Calculated properties

- trigonal MnZnO₂ (space group P3m1), +1.6% [1-100] uniaxial strain: TPSS (remark: not the ground state) net magnetic moment μ 1.2 μB per atom
- monoclinic AgCuS₂ (space group P2₁/c), +1.2% isotropic strain within the (001) plane: PBE V/N 20 Å³/atom
- tetragonal MgAuGa (space group I-4m2): PET-MAD-S 1.6 (machine-learned potential) V/N 21 Å³/atom; vs lab value: MgAuGa (P-62m): volume 17.62 Å³/atom (296 K, diffraction)
- Co2PtNiSi4 (space group Pm), -2% biaxial strain in the (001) plane: PBEsol maximum first-shell bond length around cobalt 2.838 angstrom, strain perpendicular to the (001) plane 1.848 %
- bcc iron (space group Im-3m): PBEsol B_0 224 GPa; vs lab value: bulk modulus 173 GPa (bcc)
- cubic CuRh₂O₄ (space group Fd-3m), +0.75% [110] uniaxial strain: PET-OMat-S (machine-learned potential) V/N 11 Å³/atom; vs lab value: unstrained CuRh2O4 (I41/amd): volume 10.76 Å³/atom (295 K, diffraction)
- orthorhombic AgGaSeS (space group I2₁2₁2₁), -2% isotropic strain within the (001) plane: LDA electron effective mass 0.07 mₑ
- natroxalate (NaCO₂): PBEsol shortest bond length from Na to its first coordination sphere 2.328 angstrom, maximum first-shell bond length around sodium 2.526 angstrom
- rhombohedral BaLa₂FeO₆ (space group R-3): LDA net magnetic moment μ 0.2 μB per atom
- Al3As2Sb (space group Imm2), +2% biaxial strain in the (001) plane: PBEsol maximum first-shell bond length around arsenic 2.505 angstrom, strain perpendicular to the (001) plane -2.090 %
- orthorhombic TiO₂ (titania) (space group Pnma): r²SCAN V/N 16 Å³/atom; vs lab value: TiO2 (P42/mnm): volume 10.39 Å³/atom (300 K, diffraction)
- VHfS2Se2, sheet, -1% uniaxial strain along a shortest lattice vector: PBE near-Fermi-level density of states (DOS, window half-width ≈ 0.2 eV) 0.374 states/eV per atom, spin polarisation near the Fermi level 75.86 %, maximum spin magnetic moment on a single atom 1.407 μB
- orthorhombic AlCl₃ (aluminium chloride) (space group Cmcm): PBE V/N 24 Å³/atom; vs lab value: AlCl3 (C2/m): volume 22.09 Å³/atom (diffraction)
- orthorhombic SnGeSeTe (space group Pmm2), +0.75% isotropic strain within the (001) plane: LDA (remark: without LO-TO splitting) highest phonon wavenumber at q = 0 (without LO–TO splitting) 161 cm⁻¹
- Bi₂S₃ (bismuth(III) sulfide), nanosheet, +3% uniaxial strain along the shortest lattice vector: LDA (remark: doubtful) directionally averaged hole effective mass (harmonic mean) 0.675 mₑ
- trigonal Ge₇Si₅ (space group P3m1), +1.5% isotropic strain within the (10-10) plane: r²SCAN strain energy 5.591 meV per atom, average in-plane normal stress (+ tensile, − compressive) 2.913 GPa
- orthorhombic Bi₂Al₄O₉ (space group Pbam), under +6.75% shear between [001] and [010]: PBEsol strain energy 13.79 meV per atom, stress in shear 5.448 GPa
- cubic LiRuIn₂ (space group Fm-3m): r²SCAN near-Fermi-level density of states (DOS, window half-width ≈ 0.2 eV) 0.471 states/eV per atom, mean Fermi speed 6.776 10⁵ m/s
- chalcopyrite copper indium diselenide, +1% [001] uniaxial strain: PET-OMAD-S (machine-learned potential) strain energy 0.222 meV per atom, uniaxial tensile stress (negative in compression) 0.314 GPa
- trigonal CaMg₂Bi₂ (space group P-3m1): LDA G_Hill 26.41 GPa, Young's modulus (Voigt–Reuss–Hill average) 65.54 GPa, elastic modulus C11 80.03 GPa, elastic modulus C12 29.67 GPa, elastic modulus C13 23.41 GPa
- tetragonal BaSrW₂O₈ (space group I-4): PBEsol elastic modulus C13 44.83 GPa, elastic modulus C33 90.64 GPa, elastic modulus C44 28.42 GPa, Poisson's ratio from the Hill-averaged bulk and shear moduli 0.315, polycrystalline longitudinal sound velocity 4.037 km/s, polycrystalline transverse sound velocity 2.098 km/s
- tetragonal Fe₂CoNi (space group I-4m2), +1.2% [110] uniaxial strain: PBEsol V/N 11 Å³/atom
- K2Be2AsBi (space group P-6m2): HSE06@PBE calculated direct band gap 0.853 eV
- Ni3Al4 (space group C2/m), +2.4% biaxial strain in the (100) plane, other dimensions held: PBEsol average nearest-neighbor distance ⟨d_NN⟩ 2.422 angstrom, shortest bond length from Ni to its first coordination sphere 2.407 angstrom, maximum first-shell bond length around nickel 2.530 angstrom